DFT results

When the (001) surface of Ge1 Si1 Ti1 in No. 15 (10.8 Å thick film) is calculated with revPBE (remark: doubtful: it includes the strain energy of another functional's geometry), the surface energy σ is 1.49 J/m².

When the (010) surface of Cu1 Ge2 Ir1 in No. 58 (9.8 Å thick film) is calculated with PW91, the calculated E_gap is 0.00 eV.

When Hg1 Pb2 S4 Sn1 in No. 10 is calculated with DFT-PBEsol, the mean Pb–neighbor distance (6 nearest neighbors) is 2.928 Å and the mean Hg–neighbor distance (6 nearest neighbors) is 2.805 Å.

When MnNiAs2O6 in R3m is calculated with DFT-PBEsol, the mean atomic volume is 11.8 A^3/atom.

When a neutral missing Mg atom (site 1 of 6) in Ag1 Mg1 in No. 156 (48-atom supercell) is calculated with DFT-PBEsol (remark: doubtful), the average DOS within approximately ±0.4 eV of the Fermi level is 0.294 states/eV per atom.

We ran DFT-PBE on the (001) surface of Ta3Ge2Si4 in C222 (13.3 Å film) and found that its surface energy σ is 2.34 J/m².

When a two-dimensional structure of Ge1 Sb2 Se2 Te2 in No. 8 (1L) is calculated with rVV10 (remark: doubtful), the E_vac − E_CBM is 5.67 eV.

When a thin film exposing the (110) face of Ru1 Ti1 (~9 Å thick, outermost Ti replaced by Nb) is calculated with DFT (r2SCAN), the average DOS within approximately ±0.2 eV of the Fermi level is 0.552 states/eV per atom.

We ran PET-OMat-S (machine-learned potential) on N8 Sc7 Y1 in No. 12 and found that its bulk modulus B0 is 187 GPa.

When Zn incorporated on the Ga sublattice in Cr3 Ga1 in No. 223 (1/8 substitution) is calculated with DFT-PBEsol, the substitution energy is 0.90 eV.

When a two-dimensional structure of 3R-niobium diselenide in No. 160 (1L) is calculated with PBE+D3(BJ), the average nearest-neighbor distance ⟨dNN⟩ is 2.601 Å, the z_max − z_min of the atomic positions is 3.369 Å and the a-axis lattice constant is 3.434 Å.

When the (100) surface of Bi1 K1 Zn1 in No. 129 (11.8 Å thick film) is calculated with rVV10 (remark: doubtful), the workfunction is 3.27 eV.

When the (100) surface of K4NaCl5 in C2/m (6.4 Å film) is calculated with PBE+D3(BJ), the E_vac − E_VBM is 4.97 eV.

We ran SevenNet-l3i5+D3(BJ) (machine-learned potential) on a two-dimensional structure of Au1 Cu1 F2 O4 in No. 5 (1L) and found that its ΔHf is -0.37 eV atom⁻¹.

When the (110) surface of alpha-tin monosulfide in No. 62 (5.7 Å thick film) is calculated with HSEsol, the E_vac − E_CBM is 4.34 eV. In the lab, SnS (Pnma) shows an electron affinity of 3.65 eV (single crystal, 300 K, XPS and IPES).

We ran vdW-DF2 on the (100) surface of Ni1 Si2 Ti1 in No. 31 (5.7 Å thick film) and found that its average DOS within approximately ±0.2 eV of the Fermi level is 0.731 states/eV per atom.

We ran DFT (r2SCAN) on the (100) surface of BaZn2P2 in I4/mmm (4.0 Å film) and found that its calculated E_gap is 1.55 eV.

When the (100) surface of D023 zirconium trialuminide in No. 139 (10.0 Å thick film) is calculated with DFT-PBEsol, the surface energy σ is 1.87 J/m².

When the (110) surface of B2 MgLa (16.8 Å thick film) is calculated with MACE-MPA-0 (machine-learned potential), the surface energy σ is 0.68 J/m².

We ran DFT-PBE on a neutral missing Cs atom in Cs1 F6 Ge1 Rb1 in No. 216 (36-atom supercell) and found that its calculated largest eigenvalue gap in the neighborhood of the Fermi level is 6.018 eV and its calculated gap between the highest occupied and lowest unoccupied levels is 0.000 eV.

We ran DFT-PBEsol on Ni1 Ru1 in No. 166 and found that its a-axis lattice constant is 2.587 Å and its lattice parameter c is 12.45 Å.

We ran DFT-PBEsol on a neutral missing Pt atom (next to 12 Pt) in Os1 Pt4 in No. 166 (Pt-rich environment, 35 atoms per supercell) and found that its E_form is 1.15 eV.

When neutral antisite N on the C sublattice in C1 N4 Ti5 in No. 166 (40-atom supercell, referenced to the pure elements) is calculated with PET-MAD-S 1.6 (machine-learned potential), the E_form is -1.78 eV.

When a neutral missing In atom (site 1 of 2) in Ga1 In2 Sb3 in No. 156 (24-atom supercell, referenced to the pure elements) is calculated with DFT-PBEsol, the E_form is 2.11 eV.

We ran r²SCAN+SOC on the (010) surface of Si6 V1 W2 in No. 12 (4.5 Å thick film) and found that its average DOS within approximately ±0.2 eV of the Fermi level is 0.593 states/eV per atom.

We ran PBE+D3(BJ) on As incorporated on the Te sublattice (site 2 of 2) in ordered In0.25Ga0.75Te0.5S0.5 in No. 156 (1/8 substitution) (remark: doubtful) and found that its net magnetic moment of the simulation cell (spin only) is 0.331 μB and its maximum local spin moment is 0.021 μB.

We ran DFT-PBEsol on Ga incorporated on the Al sublattice in Al1 Os2 Ta1 in No. 225 (1/8 substitution) and found that its average DOS within approximately ±0.4 eV of the Fermi level is 0.069 states/eV per atom.

We ran DFT-PBEsol on ordered CdSe0.5S0.5 in No. 115 and found that its mean atomic volume is 26.5 A^3/atom.

When TiSTe in P3m1 is calculated with DFT (LDA) (remark: doubtful), the average DOS within approximately ±0.2 eV of the Fermi level is 0.400 states/eV per atom.

We ran DFT-PBEsol on Ti2TaNbSi8 in C222 and found that its mean atomic volume is 14.1 A^3/atom.

When the (110) surface of rock-salt NbC in Fm-3m (12.6 Å film) is calculated with RPBE, the workfunction is 3.70 eV. In the lab, NbC (Fm-3m) shows a work function of 3.8 eV.

We ran DFT (r2SCAN) on aluminum arsenide and found that its mean atomic volume is 22.9 A^3/atom. As measured, AlAs (F-43m) has a volume of 22.67 Å³/atom (diffraction).